DFT results

| crystal | space group | system | experiment | method | remark | result |
|---|---|---|---|---|---|---|
| fluorite-type PtSn2 | Fm-3m | - | - | PBE | without LO-TO splitting | maximum zone-center phonon frequency (no LO-TO splitting) 134 cm⁻¹ |
| ordered TiSi₀.₅Ge₀.₅ | Pmmm, No. 47 | - | - | PBE | - | formation energy -0.48 eV/atom |
| SrO | P6₃/mmc, No. 194 | initially wurtzite | SrO (Fm-3m): volume 17.01 Å³/atom (diffraction) | MACE-MPA-0 (machine-learned potential) | - | mean atomic volume 21.1 A^3/atom |
| hawleyite (CdS) | - | +1% (001) biaxial strain | unstrained CdS (F-43m): volume 24.81 Å³/atom (diffraction) | CHGNet 0.3.0 (machine-learned potential) | - | mean atomic volume 26.3 A^3/atom |
| monoclinic AlGaO₃ | C2/m, No. 12 | - | - | PBEsol | - | minimum first-shell distance around O 1.765 angstrom; maximum distance from O to its first-shell neighbors 2.067 angstrom |
| SnSe₂ | - | sheet | - | PBEsol | - | formation energy -0.34 eV/atom |
| InGaSe2 | R3m | - | - | SevenNet-0+D3(BJ) (machine-learned potential) | - | isotropic shear modulus μ (Hill approximation) 13.79 GPa; Young's modulus E in the Hill approximation 36.20 GPa; elastic stiffness constant C11 69.57 GPa; elastic stiffness constant C12 29.15 GPa; elastic stiffness constant C13 14.00 GPa; elastic stiffness constant C33 46.31 GPa |
| NbVSe₄ | Cmmm, No. 65 | -2% (001) biaxial strain | - | PBE | - | net spin moment 0.13 Bohr magnetons per atom |
| PdIr₃GeSi₃ | Pm, No. 6 | - | - | PET-OMat-S (machine-learned potential) | - | isotropic shear modulus μ (Hill approximation) 77.08 GPa; Young's modulus E in the Hill approximation 202.8 GPa |
| ordered In₀.₅Sc₀.₅N | P4̄m2, No. 115 | +0.5% (001) biaxial strain | - | PBEsol | - | strain energy 0.233 meV per atom; average of the two in-plane principal stresses (tension taken as positive) 0.620 GPa |
| Sb | P6₃/mmc, No. 194 | - | - | PBEsol+D3(BJ) | doubtful | density of electronic states g(E) within roughly 0.2 eV on either side of the Fermi level 0.426 states/eV per atom; total energy with respect to the Pm3̄m structure 81.59 meV per atom |
| CrMo₂Hf₃N₆ | P3m1, No. 156 | -2% uniaxial strain parallel to [112̄0] | - | PBEsol | not the ground state | net spin moment 0.15 Bohr magnetons per atom |
| ordered Sn₀.₇₅Si₀.₂₅O₂ | Cmmm, No. 65 | +3% (100) biaxial strain | - | PBE | - | direction-averaged hole mass m_h (harmonic mean) 1.691 m_e; average of the two in-plane principal stresses (tension taken as positive) 12.63 GPa |
| AuTe2I | Pmma | +3% shear strain between [010] and [100] | - | r2SCAN | - | strain energy 0.325 meV per atom; τ 0.106 GPa |
| Al₄Ga₄N₇P | Cm, No. 8 | - | - | MACE-MPA-0+D3(BJ) (machine-learned potential) | - | Debye temperature from elastic constants 614.5 K |
| TaMo | Cmmm | +1.5% biaxial strain in the (100) plane | - | PET-OMat-S (machine-learned potential) | - | softest optical mode frequency at q = 0 (negative if unstable) 154.4 cm⁻¹ |
| PtS₂ | P3̄m1, No. 164 | +1.6% uniaxial strain parallel to [11̄00] | PtS2 (P-3m1): highest zone-centre phonon 343 cm⁻¹ (film, Raman) | PET-MAD-S 1.6+D3(BJ) (machine-learned potential) | doubtful: it relaxed to a cell whose proportions differ from the given one's by over 8%; without LO-TO splitting | maximum zone-center phonon frequency (no LO-TO splitting) 349 cm⁻¹ |
| TaBiC₂ | R3m, No. 160 | - | - | PET-OMat-S+D3(BJ) (machine-learned potential) | doubtful: the cell is unstable against strain in DFT | elastic stiffness constant C11 189.0 GPa; elastic stiffness constant C12 89.71 GPa; elastic stiffness constant C13 30.70 GPa; elastic stiffness constant C33 61.64 GPa; elastic stiffness constant C44 -13.11 GPa |
| W₂Hf₂CaS₆ | P4/mmm, No. 123 | 15 GPa | - | PW91 | - | density of electronic states g(E) within roughly 0.4 eV on either side of the Fermi level 0.403 states/eV per atom |
| PbCa₃Se | Pm3̄m, No. 221 | 1 GPa | - | rSCAN | doubtful: differences from other cells or methods may come from unequal k-meshes, smearings or other settings | polycrystalline longitudinal sound velocity 4.044 km/s; v_t (polycrystal) 2.421 km/s; Debye temperature from elastic constants 250.9 K |
| In₂Au | P3̄m1, No. 164 | - | In2Au (Fm-3m): volume 22.91 Å³/atom (diffraction) | PBE | - | mean atomic volume 24.6 A^3/atom |
| ordered Si₁.₅Ge₀.₅C | Imm2, No. 44 | - | - | PBEsol | - | mean atomic volume 12.9 A^3/atom |
| CoZr2O5 | Cmcm | - | - | PBE+U | - | a-axis length 4.002 angstrom; lattice parameter b 10.43 angstrom; cell length c 10.59 angstrom |
| MoCrC2 | P-3m1 | - | - | PBE | - | formation energy -0.02 eV/atom |
| Ti₂BiKO₆ | Amm2, No. 38 | - | - | LAK | doubtful: it includes the strain energy of another functional's geometry | formation energy -2.74 eV/atom |
| AlIn₂ScO₆ | Cm, No. 8 | uniaxial ε_[100] = +1%, ε_⊥ = 0 | - | PBE | - | mean distance to the closest neighbouring atom 1.961 angstrom; minimum first-shell distance around In 2.016 angstrom; maximum distance from In to its first-shell neighbors 2.316 angstrom |
| Al₃P₂N | Cmc2₁, No. 36 | - | - | PBEsol | - | formation energy -0.78 eV/atom |
| CaMgTe2Se8 | I-4 | on the lattice of CaMgW2Se8 | - | AM05 | - | computed band-gap energy 0.00 eV |
| BeSiN₂ | P6̄m2, No. 187 | - | - | PBE | - | formation energy -0.23 eV/atom |
| MgLi₄ | C2/m, No. 12 | +3% (001) biaxial strain, out-of-plane dimension fixed | - | PBEsol | - | density of electronic states g(E) within roughly 0.2 eV on either side of the Fermi level 0.509 states/eV per atom; strain energy 3.659 meV per atom; average of the two in-plane principal stresses (tension taken as positive) 1.147 GPa |
| β-Ti3Au | Pm-3n | +1.6% biaxial strain in the (001) plane | unstrained Ti3Au (Pm-3n): volume 16.54 Å³/atom (diffraction) | EAM (force field) | - | mean atomic volume 18.8 A^3/atom |
| WS₂ | - | sheet, in-plane uniaxial ε = +3.2%, ⊥ shortest lattice translation, other dimensions kept constant | - | GFN1-xTB (tight binding) | - | strain energy 10.27 meV per atom; σ_2D (uniaxial, tensile positive) 3.330 N/m |